At the DFT (LDA) level, HFeSe2 (Pnnm) shows a formation energy of -0.3 eV/atom.
According to HSE06+D4, ordered Mg0.125Zn0.875O (Pm) has a calculated minimum direct band gap of 2.666 eV.
According to DFT (PBE), a nanosheet of TiSeTe (fixed MoSeTe cell) (remark: doubtful) has a workfunction of 4.7 eV.
At the PET-OMat-S (machine-learned potential) level, Zr6GaSn (P-6m2) shows a volume of 22 Å³/atom.
At the DFT (PBEsol) level, CsSnClI2 (Pmmm) shows an average electron effective mass of 0.78 m₀.
At the revTPSS level, TaZr2NbSi4 (Pmmm) shows a density of electronic states g(E) within roughly 0.2 eV on either side of the Fermi level of 0.479 states/eV per atom.
At the PET-OMAD-S (machine-learned potential) level, TiTa (Cmmm) (-2.4% [100] uniaxial strain, lateral dimensions fixed) (remark: without LO-TO splitting) shows a maximum zone-center phonon frequency (no LO-TO splitting) of 184 1/cm.
At the PBE+U level, Li2Mn3GaO6 (C2) shows an a of 5.396 angstrom, a lattice parameter b of 8.994 angstrom, a lattice parameter c of 10.08 angstrom and a ∠(a, c) of the conventional cell of 97.40 deg.
According to PET-MAD-S 1.6+D3(BJ) (machine-learned potential), ordered Zr0.25Ti0.75O2 (C222) (+2.4% biaxial strain parallel to (010), zero out-of-plane strain) has a total energy per atom referenced to zero strain of 19.42 meV/atom and a mean in-plane stress σ_∥ (positive = tensile) of 10.10 GPa.
At the DFT (PBEsol) level, Cd3Cu3P4 (P-42m) shows a density of electronic states g(E) within roughly 0.2 eV on either side of the Fermi level of 0.457 states/eV per atom.
At the PBE+D3(BJ) level, In3GaSe3S (P3m1) (+1.5% biaxial strain in the (0001) plane) shows an a of 3.984 angstrom, a lattice parameter c of 16.29 angstrom, a crystal density of 5.065 g/cc, an average nearest-neighbour interatomic distance of 2.600 angstrom, a d_min(S–first shell) of 2.558 angstrom and a d_max from S to its first coordination shell of 2.558 angstrom.
At the DFT (PBEsol) level, HfN (F-43m) (-1.2% biaxial strain in the (001) plane) shows a density of electronic states g(E) within roughly 0.2 eV on either side of the Fermi level of 0.316 states/eV per atom, a ⟨v_F⟩ of 7.491 10⁵ m/s, a total energy per atom referenced to zero strain of 4.232 meV/atom and a mean in-plane stress σ_∥ (positive = tensile) of -3.747 GPa.
At the PBE+U level, GdCoGe (Pnma) shows an a of 7.056 angstrom, a lattice parameter b of 4.306 angstrom and a lattice parameter c of 7.103 angstrom.
At the DFT (r2SCAN) level, Ta3WC4 (C2/m) (C2/m order with 46% unlike pairs) shows a density of electronic states g(E) within roughly 0.4 eV on either side of the Fermi level of 0.271 states/eV per atom.
At the DFT (PBEsol) level, Ti4AlN5 (R-3m) shows a crystal density of 5.242 g/cc, an average nearest-neighbour interatomic distance of 2.066 angstrom, an a of 2.951 angstrom, a lattice parameter c of 36.35 angstrom and a mean bond length between the Ti site and its 6 nearest neighbours of 2.103 angstrom.
In the lab, YAu (Pm-3m) shows a volume of 22.54 Å³/atom (diffraction). At the DFT (PBEsol) level, B2 YAu (Pm-3m) shows a volume of 22 Å³/atom.
At the r2SCAN+rVV10 level, CdZn5S6 (P3m1) shows a calculated minimum direct band gap of 2.156 eV.
As measured, Ru (hcp, P63/mmc) has a density of 12.3 g/cm³ (300 K). At the DFT (PBEsol) level, body-centered cubic Ru shows a crystal density of 12.22 g/cc, an average nearest-neighbour interatomic distance of 2.613 angstrom, an a of 3.017 angstrom and a minimum distance from Ru to any other atom of 2.613 angstrom.
According to DFT (PBEsol), Sn3SrNb2O9 (P-3m1) has a formation energy of -2.1 eV/atom.
At the DFT (PBEsol) level, InGaAsBi (Pmm2) (remark: doubtful) shows a density of electronic states g(E) within roughly 0.2 eV on either side of the Fermi level of 0.101 states/eV per atom.
According to SevenNet-0 (machine-learned potential), Hf2TiC2O (I4/mmm) has a formation energy of -1.5 eV/atom.
According to DFT (PBE), MgZn2O3 (Cmc21) (Cmc21 order with 44% unlike pairs) has a formation energy of -1.9 eV/atom.
According to DFT (PBEsol), Nb4AsP3 (C2) (-1% biaxial strain in the (010) plane) has a d_max from Nb to its first coordination shell of 2.565 angstrom and a perpendicular strain ε_⊥ along the (010) normal of 0.998 %.
According to DFT (PBEsol), Pb3Zr2SnO9 (Pm) has a mean bond length between the Sn site and its 5 nearest neighbours of 2.057 angstrom.